DFT results

| crystal | space group | system | method | result | measured |
|---|---|---|---|---|---|
| rhombohedral chromium(III) sulfide | - | - | r²SCAN | volume 17.2 A^3/atom | - |
| GaSe | C2/c | - | vdW-DF-cx | ρ 5.69 g cm⁻³ | GaSe (hexagonal (lamellar)): density 5.01 g/cm³ |
| 1T-titanium diselenide | #164 | - | r²SCAN+D4 | net magnetic moment μ 0.00 μB per atom | - |
| C38-type manganese aluminum germanide | - | - | r²SCAN | K0 110 GPa | - |
| Hf2TiN4 | #62 | - | r²SCAN+rVV10 | net magnetic moment μ 0.00 μB per atom | - |
| Mn2Ni3Ga | #164 | - | r²SCAN | ΔHf -0.19 eV atom⁻¹ | - |
| Mn3Ir9B4 | #187 | - | r²SCAN | ΔHf -0.29 eV atom⁻¹ | - |
| Zr10CoPd10Pb9Bi | #25 | - | r²SCAN | rigidity modulus 48 GPa; Young's modulus of elasticity 126 GPa | - |
| NbGe6 | #191 | - | r²SCAN | ρ 6.55 g cm⁻³; energy above the convex hull of competing phases 430 meV/atom; energy of cohesion 3.95 eV atom⁻¹; N(EF) 0.46 per eV per atom | - |
| LiV3O8 | P21/m | - | r²SCAN+rVV10 | ρ 3.63 g cm⁻³; energy above the convex hull of competing phases -14 meV/atom; energy of cohesion 5.79 eV atom⁻¹ | - |
| Cs2KOsO6 | #113 | - | r²SCAN | volume 18.7 A^3/atom | - |
| Y2Zr5O13 | #1 | - | r²SCAN | K0 212 GPa | - |
| SrSiAs2 | I-42d | - | r²SCAN | ΔHf -0.75 eV atom⁻¹ | - |
| orthorhombic calcium ferrate(IV) | - | - | r²SCAN+U | highest magnetic moment on any atom 3.65 μ_B; μ0M 0.87 T; absolute value of the spin polarization at EF 100 %; energy of the lowest non-ferromagnetic order relative to the ferromagnetic state 14 meV per magnetic atom | ordered moment 3.5 μB (for Fe, the larger of two Fe moments, in a spiral model, at 15 K, by neutron diffraction, on a powder) |
| K2BaCu4F16 | P422 | (112) surface | r²SCAN | E_vac − E_VBM 8.31 eV | - |
| TiV3S4 | P-3m1 | - | r²SCAN | rigidity modulus 68 GPa; Young's modulus of elasticity 166 GPa | - |
| BeSnBi2 | #156 | - | r²SCAN+rVV10 | volume 28.6 A^3/atom | - |
| Y3CuO5 | Pbam | - | r²SCAN | net magnetic moment μ 0.00 μB per atom | - |
| Ti3Ta3Mn6Ge5Si | #38 | - | r²SCAN | energy above the convex hull of competing phases 17 meV/atom; N(EF) 0.37 per eV per atom | - |
| TaNb2O8 | #2 | - | r²SCAN | K0 174 GPa | - |
| HgCdTe2 | #160 | - | r²SCAN+rVV10 | ΔHf -0.34 eV atom⁻¹ | - |
| Al2ZrS5 | I41/amd | - | r²SCAN+rVV10 | ΔHf -1.43 eV atom⁻¹ | - |
| boron bismuthide | #11 | - | r²SCAN+rVV10 | volume 20.6 A^3/atom | - |
| Ag3RuS8 | #148 | - | r²SCAN+rVV10 | ρ 5.23 g cm⁻³; energy above the convex hull of competing phases 22 meV/atom; energy of cohesion 3.62 eV atom⁻¹; N(EF) 0.30 per eV per atom | - |
| ScTi6Mn8AlH2 | #123 | - | r²SCAN | volume 13.7 A^3/atom | - |
| Ta3CoB3 | #63 | - | r²SCAN | K0 279 GPa | - |
| HgNi3XeO8 | #166 | - | r²SCAN+U | net magnetic moment μ 0.00 μB per atom | - |
| Na2CaMn3Si6O18 | #1 | - | r²SCAN+U | rigidity modulus 50 GPa; Young's modulus of elasticity 127 GPa | - |
| LaCoGe | #129 | double counting: fixed, kelvin: 600 | PBEsol+DMFT at 600 K with a fixed double counting, paramagnetic | band gap of the paramagnetic state from DMFT 0.0 eV; DMFT quasiparticle mass enhancement m*/mb 2.10; Sommerfeld coefficient γ per formula unit from DMFT 20.3 mJ/(mol K²); max. long-lived local moment mz (DMFT, PM phase) 0.60 μ_B; largest instantaneous local magnetic moment along one axis from DMFT 1.53 μ_B | - |
| MnWSiS6 | #1 | - | r²SCAN+rVV10 | highest magnetic moment on any atom 2.87 μ_B; μ0M 0.00 T; absolute value of the spin polarization at EF 0.00 %; energy of the lowest non-ferromagnetic order relative to the ferromagnetic state -233 meV per magnetic atom | - |
| TmFeRh2 | #225 | - | r²SCAN | rigidity modulus 43 GPa; Young's modulus of elasticity 117 GPa | - |
| Ru3Se5F2 | #4 | - | r²SCAN+rVV10 | highest magnetic moment on any atom 1.73 μ_B; μ0M 0.00 T; energy of the lowest non-ferromagnetic order relative to the ferromagnetic state -29 meV per magnetic atom | - |